Computed values

According to r2SCAN with HSE06 band edges, interstitial O in MgTeO4 (space group P2/c) (in equilibrium with the phases into which the crystal would decompose) (remark: further charges may be stable) has a formation energy with the Fermi level at midgap of 3.57 eV.

According to r2SCAN with HSE06 band edges, a vacancy on the Ta sublattice in monoclinic LaO9Ta3 (space group C2/m) (Wyckoff position 4i (0.42, 0, 0.26), at the chemical potential limit that most favours the defect) (remark: further charges may be stable) has a formation energy with the Fermi level at midgap of 6.12 eV.

According to r2SCAN meta-GGA, the (010) facet of orthorhombic N9OSi5Y3 (space group Pbcm) (SiO (out of SiON2) termination above 2 N, from the bulk band edges) has an ionization energy of 5.8 eV.

At the r2SCAN+rVV10 with HSE06 band edges level, a vacancy on the Cl sublattice in triclinic Cl2Re3Se4Tl (space group P-1) (2i Wyckoff site with reduced coordinates (0.08, 0.92, 0.24)) shows a zero-phonon line (ZPL) for hole capture at q = 0 of 1.19 eV, a relaxation energy for hole capture in charge state 0 of 0.10 eV, a peak photon energy emitted if hole capture by the 0 charge state is radiative of 1.09 eV and a PL band width W(300 K) for hole capture by the 0 state of 0.17 eV.

According to HSE06 hybrid DFT, Mg migration by the interstitial mechanism in Si2N2O (space group Cmc21) (orthorhombic, charge +2) has a ΔE_m ([0 0 1] direction) of 0.58 eV.

According to r2SCAN+rVV10 with HSE06 band edges, Se on the As site in monoclinic lanthanum diarsenide (space group P21/c) (4e (0.46, 0.15, 0.67)) has a (1+/0) CTL above the VBM of 0.10 eV, a (1+/0) CTL below the CBM of 0.30 eV, a (0/1-) CTL above the VBM of 0.13 eV and a (0/1-) CTL below the CBM of 0.27 eV.

Experiment gives the (100) surface of SnSe (Pnma) an ionisation energy of 4.92 eV (orthorhombic (GeS-type, Pnma), (100) face, XPS secondary cut-off). At the HSE06 hybrid DFT level, the (100) facet of α-stannous selenide (Sn termination above Se, from the bulk band edges) shows an ionization energy of 4.7 eV.

According to r2SCAN meta-GGA, the (101) facet of tetragonal AgFSeSr (space group P4/nmm) (Sr termination above AgF) has an E − E_VBM of occupied surface states of 0.39 eV and a mean in-plane tensile surface stress of -0.2 N/m.